According to HSE06, Li2PtH4 in I4/mmm, no. 139 has a computed min. direct gap of 3.242 eV.
At the MACE-MPA-0 (machine-learned potential) level, ordered GaP0.5As0.25Sb0.25 in R3m, no. 160 shows a lowest q = 0 optical phonon frequency ν_opt (minus sign if imaginary) of 43.84 cm-1.
According to HSE06@PBE, LaBiAl2O6 in Fm-3m has a computed E_gap of 3.81 eV.
According to PET-MAD-S 1.6 (machine-learned potential), NbMoCu6 in P-6m2 (at 8 GPa) has an atomic volume of 12.4 Å³/atom.
According to PBEsol+D3(BJ), As3N5 in Imm2, no. 44 (ε_biax = +1.2% in the (100) plane) has a directional harmonic mean hole mass ⟨1/m_h*⟩⁻¹ of 1.340 m₀.
According to PBE, TaP in P-6m2, no. 187 (remark: without LO-TO splitting) has a highest phonon wavenumber at q = 0 (without LO–TO splitting) of 360 cm-1. When TaP (non-centrosymmetric body-centred tetragonal (NbAs type), I41md) is measured, the highest zone-centre phonon is 410.9 cm⁻¹ (single crystal, 300 K, polarized micro-Raman).
At the r²SCAN level, ordered In0.75Al0.25N in R-3m, no. 166 shows an isotropic shear modulus μ (Hill approximation) of 114.8 GPa, a Hill-averaged Young's modulus of 289.9 GPa, an elastic constant C11 of 365.4 GPa, an elastic constant C12 of 142.5 GPa and an elastic constant C13 of 96.54 GPa.
According to PBE, Zr2NTe in Pmm2, no. 25 (+3% (100) biaxial strain, out-of-plane dimension fixed) has an electronic density of states near the Fermi level (within about 0.2 eV) of 0.708 states/eV per atom, a ΔE vs. the undeformed cell of 26.68 meV/atom and an avg. in-plane stress (+ = tension) of 7.098 GPa.
At the PBEsol level, Cu2NiIn in F-43m, no. 216 (under 10 GPa pressure) shows an atomic volume of 12.5 Å³/atom.
At the PBE+D3(BJ) level, AlB3N3Sb in Pmm2 shows a formation energy per atom of -0.14 eV/atom.
At the PBEsol level, Eu2PtAu in Fm-3m shows an average Fermi velocity of 2.227 10⁵ m/s and a maximum local spin moment of 6.513 μ_B.
At the LDA level, hexagonal MoSi2 (+2.4% axial strain in the [1-100] direction) shows an atomic volume of 13.2 Å³/atom. In the lab, unstrained MoSi2 (I4/mmm) shows a volume of 13.42 Å³/atom (diffraction).
At the PBEsol level, GaAlO3 in R3c, no. 161 (+2.4% (0001) biaxial strain, out-of-plane dimension fixed) shows a ΔE vs. the undeformed cell of 17.77 meV/atom and an avg. in-plane stress (+ = tension) of 12.82 GPa.
At the PBE+U level, HgCr2O5 in Cmcm, no. 63 shows a net magnetic moment μ of 0.00 μB per atom.
At the HSE06 level, ordered Cd0.5Hg0.5S0.875Se0.125 in Pm, no. 6 shows a computed min. direct gap of 1.105 eV.
According to PBE, TaNb2C3 in Immm, no. 71 (+1.5% (001) biaxial strain, out-of-plane dimension fixed) has an average nearest-neighbor distance of 2.255 angstrom, a min. Ta–1NN distance of 2.244 angstrom and a longest center-to-vertex distance in the Ta coordination polyhedron of 2.271 angstrom.